Simulation summary

crystal & symmetry & case & functional & remark & result & experimental value \\
\hline
face-centered cubic Ti & - & - & r2SCAN & - & bulk elastic modulus 112 GPa & Ti (hexagonal, P63/mmc): bulk modulus 105 GPa \\
Cu$_{2}$AsF & No. 115 & - & PBEsol & without LO-TO splitting & highest phonon wavenumber at q = 0 (without LO–TO splitting) 292 1/cm & - \\
MoSe$_{2}$ & - & isolated sheet & RPBE & - & calculated E$_{g}$ 1.3 eV & - \\
TiAl$_{2}$SrO$_{6}$ & No. 121 & - & mBJ & - & calculated E$_{g}$ 2.1 eV & - \\
ZnHgSSe & No. 156 & - & PET-MAD-S 1.6 (machine-learned potential) & - & V/N 24 Å³/atom & - \\
CuAlTi2O6 & R3 & -1.2% biaxial strain in the (0001) plane & r2SCAN & doubtful & mean high-frequency relative permittivity 8.396; mean long-wavelength refractive index 2.898 & - \\
ZrSiO$_{4}$ & No. 216 & - & PBE & - & calculated E$_{g}$ 4.9 eV & ZrSiO4 (amorphous): band gap 6.0 eV \\
Ta$_{2}$LiNaO$_{6}$ & No. 155 & - & PBE & without LO-TO splitting & highest phonon wavenumber at q = 0 (without LO–TO splitting) 903 1/cm & - \\
BiSbSe$_{2}$Te & - & isolated sheet & r2SCAN & - & ionization potential (IP) 5.8 eV & - \\
CrTi$_{2}$Hf$_{2}$C$_{5}$ & No. 166 & - & PET-OMat-S (machine-learned potential) & - & elastic stiffness c44 163.9 GPa & - \\
Ta4N & Pm-3m & - & r2SCAN & - & DOS within ~0.2 eV of E$_{F}$ 0.604 states/eV per atom & - \\
CdI$_{2}$ & - & isolated sheet & PBE+D3(BJ) & - & average in-plane Young's modulus of the sheet 24.25 N/m & - \\
MoWO$_{6}$ & - & isolated sheet, +1% uniaxial strain along the shortest lattice vector & rev-vdW-DF2 & - & directional harmonic mean hole mass ⟨1/m$_{h}$*⟩⁻¹ 1.138 mₑ; strain energy per atom 0.991 meV per atom; in-plane uniaxial stress (+ tensile, − compressive) 1.736 N/m & - \\
Ga$_{2}$Sc$_{3}$YN$_{6}$ & No. 156 & - & PBEsol & doubtful: the gap is so narrow that the bands may be inverted & CBM effective mass 0.26 mₑ & - \\
zincblende SiSn & - & - & revTPSS & doubtful: it includes the strain energy of another functional's geometry & relative energy vs. the C222 polymorph -25.50 meV per atom & - \\
TaNbSi$_{2}$ & No. 25 & - & PBE & - & DOS within ~0.2 eV of E$_{F}$ 0.395 states/eV per atom; mean magnitude of the group velocity on the Fermi surface 6.587 10⁵ m/s & - \\
PbCdS2 & Cm & -0.75% uniaxial strain along [001] & PET-OMat-S (machine-learned potential) & - & strain energy per atom 0.230 meV per atom; uniaxial normal stress (compression negative) -0.422 GPa & - \\
MoTe$_{2}$ & No. 58 & - & PET-OMat-S (machine-learned potential) & - & V/N 24 Å³/atom & MoTe2 (P63/mmc): volume 24.96 Å³/atom (diffraction) \\
Fe6PdSn4 & R-3m & - & PBE & - & DOS within ~0.4 eV of E$_{F}$ 0.689 states/eV per atom; near-E$_{F}$ spin polarization -36.05 %; max. atomic spin moment m$_{s}$ 2.057 Bohr magnetons & - \\
VHfO$_{4}$ & No. 65 & - & PBE & - & d$_{max}$ from Hf to its first coordination shell 2.097 angstrom & - \\
Ti$_{2}$CN & No. 156 & - & r2SCAN & - & V/N 10 Å³/atom & - \\
Ni$_{3}$Co$_{3}$FeMn & No. 115 & 12 GPa & MACE-MPA-0 (machine-learned potential) & - & V/N 11 Å³/atom & - \\
tetragonal AgO & - & - & PBEsol & - & cell parameter a 6.760 angstrom; c-axis lattice parameter 9.281 angstrom; crystal density 7.760 g/cm^3; average nearest-neighbor distance 2.042 angstrom & a = 6.833, c = 9.122 Å (diffraction); AgO (P21/c): density 7.4 g/cm³ (pycnometer) \\
rutile TiO$_{2}$ & No. 136 & (001) plane strained biaxially by +1.5% & GW (G0W0@PBE) & - & calculated E$_{g}$ 3.2 eV & unstrained TiO2 (rutile, P42/mnm): band gap 3.0 eV (direct) \\